{"compound": "C₂H₇N₃O₂", "space_group": "P1̄", "observed": "volume = 7.98 Å³/atom (293 K, diffraction)", "method": "rVV10", "mean atomic volume [Å³ per atom]": 7.8}
{"compound": "MnO (manganese oxide)", "space_group": "R3̄m", "system": "-3.6% biaxial strain in the (0001) plane", "observed": "unstrained MnO (Fm-3m): volume = 10.97 Å³/atom (diffraction)", "method": "MACE-MPA-0 (machine-learned potential)", "mean atomic volume [Å³ per atom]": 11.1}
{"compound": "PdSnTeSe3", "space_group": "P21", "system": "-1% uniaxial strain along [010]", "method": "PET-MAD-S 1.6 (machine-learned potential)", "mean atomic volume [Å³ per atom]": 27.3}
{"compound": "TiRuPt₂Si₅ (titanium ruthenium platinum silicide)", "space_group": "P3m1", "system": "+1.5% uniaxial strain along [0001]", "method": "r2SCAN meta-GGA", "mean atomic volume [Å³ per atom]": 16.0}
{"compound": "Cu₂TiSe₂Te", "space_group": "Imm2", "method": "r2SCAN meta-GGA", "mean atomic volume [Å³ per atom]": 23.4}
{"compound": "HfZrTi₂As₂ (hafnium zirconium titanium arsenide)", "space_group": "I4mm", "method": "r2SCAN meta-GGA", "mean atomic volume [Å³ per atom]": 17.5}
{"compound": "ordered PbGe₀.₅Si₀.₅", "space_group": "R3m", "method": "PET-MAD-S 1.6 (machine-learned potential)", "mean atomic volume [Å³ per atom]": 31.1}
{"compound": "MoO₃ (molybdenum oxide)", "space_group": "P6/mmm", "observed": "MoO3 (Pnma): volume = 12.68 Å³/atom (diffraction)", "method": "HSE06 hybrid DFT", "mean atomic volume [Å³ per atom]": 10.3}